DFT results

Calculations on the neutral B vacancy (V(B)) in B2NAs (P-4m2) (pure-element reservoirs, 32-atom supercell) with PET-OMat-S (machine-learned potential) yield a defect formation energy of -1.63 eV. Calculations on TiSeTe (R3m) with LDA yield a density of states within about 0.2 eV of the Fermi level of 0.603 states/eV per atom and a mean Fermi velocity of 1.912 10⁵ m/s. Calculations on Ruddlesden-Popper Ba2SnO4 (I4/mmm) with LDA yield a volume of 16.0 Å³/atom. Experiment gives it a volume of 16.17 Å³/atom (diffraction). With r²SCAN+rVV10, we obtain for ordered InSe0.5S0.5 (R3m) a volume of 27.9 Å³/atom. With rev-vdW-DF2, we obtain for Ge8S4Te3Se (Cm) a density of 5.023 g/cm³, a mean distance to the nearest neighbour of 2.548 Å, a lattice constant a of 8.994 Å, a lattice constant b of 7.823 Å, a lattice constant c of 11.00 Å and a β of the conventional cell of 90.09 °. With r²SCAN, we obtain for HfZr3TiN5 (R3m) a density of states within about 0.4 eV of the Fermi level of 0.340 states/eV per atom. Calculations on SnSiO4 (C2221) with PBE yield a mean electron mass of 0.58 m_e. Calculations on a thin film exposing the (10-10) face of InAs (approximately 8 Å thick, with N on the outermost As sites) with HSE06@PBE yield a calculated smallest direct gap of 0.900 eV. With LDA, we obtain for VTaO4 (Pmn2_1) a volume of 10.5 Å³/atom. With PBE+SOC, we obtain for an atomically thin sheet of 2H-NbS2 (3-layer stack) a density of states within about 0.2 eV of the Fermi level of 0.848 states/eV per atom. With MACE-MPA-0 (machine-learned potential), we obtain for Ca6AsNSb2 (Fm-3m) (remark: doubtful: the cell and its end members may not have kept one structure) an energy of mixing from Ca3NSb and Ca3AsSb in the Pm-3m structure of 1.407 meV/atom. Calculations on Ga3Al2As4P (Cm) with GFN1-xTB (tight binding) yield a shear modulus (Hill average) of 31.28 GPa, a Young's modulus (Hill average) of 80.42 GPa, a highest zone-centre vibration of the computed cell of 387.8 cm⁻¹ and an energy of mixing from Ga3Al2P5 and Ga3Al2As5 in the Cm structure of -13.77 meV/atom. With MACE-MPA-0 (machine-learned potential), we obtain for the (100) facet of beta-tin-type InSb (d_slab = 8.7 Å) a surface energy of 0.29 J/m2. With HSE06@PBE, we obtain for the (001) facet of rock-salt PbSe (d_slab = 9.1 Å) an ionization energy of 4.65 eV. Calculations on substitutional O on the F site (O(F)) (1-fold site) in SnF4 (I4/mmm) (+0.8% equibiaxial strain parallel to (001), O doping level 25%) with rev-vdW-DF2 yield a net spin moment of the cell of 1 μB. Calculations on the (100) facet of rutile-type WO2 (d_slab = 10.0 Å) with PBE yield a surface energy of 1.49 J/m2. With PET-MAD-S 1.6 (machine-learned potential), we obtain for Al substituting for Cd (site 1 of 3) in Cd3HgSe4 (P3m1) (1 in 12) a substitution energy of -0.44 eV. Calculations on a sheet of Ge5SiAsP5 (Cm) (3 layers) with PBEsol+D3(BJ) yield a calculated band gap of 0.55 eV. Calculations on the (0001) facet of beta-Sn3N4 (d_slab = 6.9 Å) with r²SCAN yield a mean distance to the nearest neighbour of 1.996 Å, a distance between the film's outermost nuclei of 5.904 Å and a shortest distance between two atoms of 1.960 Å. With PBE, we obtain for Ga3Sn (Cm) an energy of formation of 0.04 eV/atom. Calculations on Sr3In (Fm-3m) with PBE yield a Poisson's ratio (Hill average) of 0.303. Calculations on Na2La2Sb2O (Imm2) with PBE yield a lattice constant a of 4.687 Å, a lattice constant b of 4.779 Å, a lattice constant c of 17.16 Å, a density of 5.038 g/cm³, a mean distance to the nearest neighbour of 2.722 Å and a shortest distance between two atoms of 2.356 Å. Calculations on substitutional As on the Se site (As(Se)) (site 4 of 7) in ordered AlSe0.875S0.125 (P3m1) (1 of 28 replaced) with MACE-MPA-0+D3(BJ) (machine-learned potential) yield a substitution energy of 1.65 eV. Calculations on the neutral O vacancy (V(O)) (site 2 of 8) in Mg2GaAl3O8 (Cm) (pure-element reservoirs, 28-atom supercell) with TPSS (remark: doubtful: it includes the strain energy of another functional's geometry) yield a defect formation energy of 4.42 eV. With r²SCAN+D3(BJ)-ATM, we obtain for an atomically thin sheet of H2ZnO2 (P-3m1) (1L) an electron affinity of 1.10 eV. Calculations on an atomically thin sheet of BiSc3Se2Te4 with PBE+SOC (remark: doubtful: it includes the strain energy of another functional's geometry) yield an energy of formation of -1.04 eV/atom. With PBEsol, we obtain for the (11-20) facet of ordered Ga0.5Al0.5N (R-3m) (d_slab = 4.4 Å) a surface energy of 2.88 J/m2. Calculations on Ge2Sb2SeSTe3 (Cm) with PET-MAD-S 1.6 (machine-learned potential) yield a highest zone-centre vibration of the computed cell of 250.1 cm⁻¹. With r²SCAN, we obtain for the neutral Ti vacancy (V(Ti)) in TiNbSi4 (Amm2) (periodic cell with 30 atoms) a mean outward shift of the defect site's first shell of neighbours of -0.101 Å and a largest shift of a host atom of 0.167 Å. Calculations on substitutional In on the Cd site (In(Cd)) in CdSnP2 (R3m) (1 of 7 replaced) with PBEsol yield a substitution energy of -0.34 eV. Calculations on Si4C2SnGe (Pm) with PBE+D3(BJ) yield a hole mass (harmonic mean over directions) of 0.254 m_e and an energy of mixing from Si2CGe and Si2CSn in the Pmn21 structure of 12.35 meV/atom. Calculations on the (110) surface of LiRuGa2 (Fm-3m) (6.4 Å film) with PBEsol yield a calculated band gap of 0.00 eV.